Within PBE, ordered NiSe0.25Te0.75 in P-3m1 (P-3m1 ordering, 25% unlike pairs) is found to have a formation energy of -0.18 eV/atom.
CdNiO2 in P3m1 (at the lattice parameters of CdZnO2) was studied in r2SCAN, where its density of electronic states g(E) within roughly 0.2 eV on either side of the Fermi level equals 0.430 states/eV per atom, its average Fermi velocity equals 2.042 10⁵ m/s, its degree of spin polarisation around E_F equals -93.88 % and its maximum atom-resolved spin moment equals 1.583 Bohr magnetons.
Sc2Ti2O7 in Fd-3m was studied in HSEsol, where its theoretical minimum direct band gap equals 3.869 eV.
Within PBEsol, ordered Si0.5Sn0.5 in P63mc (initial space group P63mc, form 2) is found to have a relative total energy (R3m phase taken as zero) of 2.14 meV per atom.
Cu4NbTi in F-43m was studied in LDA (remark: doubtful: it includes the strain energy of another functional's geometry), where its formation energy equals 0.07 eV/atom.
CrO2Pd in C2/m ([010] axis strained uniaxially by +1.5%) was studied in HSE03, where its net spin moment equals 0.00 μB per atom.
Within SevenNet-0 (machine-learned potential), MoSe6TaV2 in R3 ((0001) in-plane biaxial strain of +2.25%) is found to have a V/N of 20.7 A^3/atom.
Within PBE, PdCo3GeSi in Pmma is found to have a ρ of 8.558 g/cc, an average distance from each atom to its closest neighbor of 2.375 angstrom, a lattice parameter along the a axis of 4.954 angstrom, a lattice parameter b of 3.705 angstrom, a c of 8.118 angstrom and a Co-site bond distance averaged over the first neighbor shell of 2.595 angstrom.
Within PBEsol, GaN2Y in P3m1 is found to have a ρ of 5.300 g/cc, an average distance from each atom to its closest neighbor of 2.020 angstrom, a lattice parameter along the a axis of 3.520 angstrom, a c of 5.450 angstrom and an average nearest-neighbor distance at the 4-coordinate Y site of 2.195 angstrom.
Eu3In7Ni2 in Cmmm was studied in PBE+U, where its formation energy equals -0.34 eV/atom.
AlAs4Ga2In in P-4m2 was studied in PW91, where its V/N equals 25.0 A^3/atom.
L10 FeNi ((001) in-plane biaxial strain of -1%) was studied in PBEsol, where its net spin moment equals 1.55 μB per atom. Experimentally, unstrained Fe0.5Ni0.5 (alloy, Fm-3m) has a saturation moment per atom of 1.65 μB (magnetisation).
Within PW91, Bi2Fe2Rb in I4/mmm (in the ferromagnetic phase) is found to have a density of electronic states g(E) within roughly 0.4 eV on either side of the Fermi level of 0.519 states/eV per atom, a degree of spin polarisation around E_F of 0.04 % and a maximum atom-resolved spin moment of 2.255 Bohr magnetons.
Within PBE+D3(BJ), NbS2Se2V in P3m1 (under 1.5 GPa) is found to have a density of electronic states g(E) within roughly 0.2 eV on either side of the Fermi level of 0.609 states/eV per atom, a degree of spin polarisation around E_F of -6.23 % and a maximum atom-resolved spin moment of 0.769 Bohr magnetons.
Within r2SCAN, Ca2In2O5 in I4/mmm is found to have a formation energy of -1.93 eV/atom.
Within PBEsol, Cu2InO4Sc in P2/m is found to have a formation energy of -1.79 eV/atom.
CrNaTe2 in R-3m was studied in r2SCAN, where its maximum atom-resolved spin moment equals 3.339 Bohr magnetons.
A sheet of Mo2SSe3 (+2% uniaxial strain along a shortest lattice vector) was studied in SevenNet-0 (machine-learned potential), where its E(ε) − E(0) equals 2.578 meV per atom and its uniaxial stress as force per unit width (positive for tension) equals 1.320 N/m.
Within LDA, SbScSeTe2 in P21/m is found to have a directionally averaged hole effective mass (harmonic mean) of 0.362 mₑ.
wurtzite InSb in P63mc (-0.5% biaxial strain in the (0001) plane) was studied in PBEsol, where its E(ε) − E(0) equals 0.506 meV per atom and its direction-averaged in-plane stress σ_ip (positive for tension) equals -0.470 GPa.
CoPb2TeO6 in Fm-3m was studied in PBEsol (remark: not the ground state), where its net spin moment equals 0.30 μB per atom.
Within TPSS, HgGaSSe in P3m1 is found to have a theoretical energy gap of 0.00 eV.
Within r2SCAN+D3(BJ)-ATM, rock-salt MgS in Fm-3m (at 5 GPa) (remark: without LO-TO splitting) is found to have a maximum zone-center phonon frequency (no LO-TO splitting) of 285 1/cm. In experiments on MgS (Fm-3m) at ambient pressure, the highest zone-centre phonon is 240 cm⁻¹ (infrared spectroscopy).
Within PBEsol, IrRu in P4/mmm ((001) in-plane biaxial strain of +1.5%) is found to have a lattice parameter along the a axis of 2.724 angstrom, a c of 3.758 angstrom, a ρ of 17.46 g/cc, an average distance from each atom to its closest neighbor of 2.691 angstrom, a minimum distance from Ru to its nearest neighbors of 2.691 angstrom and a maximum first-shell bond length around ruthenium of 2.724 angstrom.
Cu2SnS3 in Cc (-3.6% uniaxial strain along [010], other dimensions held) was studied in PBEsol, where its average distance from each atom to its closest neighbor equals 2.267 angstrom, its minimum distance from Sn to its nearest neighbors equals 2.389 angstrom and its maximum first-shell bond length around tin equals 2.496 angstrom.
Within MACE-MPA-0+D3(BJ) (machine-learned potential), Cu2O4Zn in I41/amd ((100) in-plane biaxial strain of -1%) is found to have an E(ε) − E(0) of 1.176 meV per atom and a direction-averaged in-plane stress σ_ip (positive for tension) of -1.658 GPa.
Within PBE, a 2D sheet of MoSe2 is found to have a theoretical energy gap of 1.44 eV.
Within PBEsol, CoRuSi4 in R-3m is found to have a density of electronic states g(E) within roughly 0.2 eV on either side of the Fermi level of 0.345 states/eV per atom.
Within PBE, Ba2O6TaTi in P4/mmm is found to have a formation energy of -3.06 eV/atom.
hcp Li ([11-20] axis strained uniaxially by +2%) was studied in MEAM (force field), where its E(ε) − E(0) equals 0.313 meV per atom and its uniaxial stress σ (positive in tension) equals 0.222 GPa.
K2TaNbO6 in P4/mmm (+1.2% uniaxial strain along [001]) was studied in PBE, where its V/N equals 13.2 A^3/atom.
Within PBE, ordered Cs0.75Rb0.25Cl in Cmmm (Cmmm ordering, 42% unlike pairs) is found to have a V/N of 36.0 A^3/atom.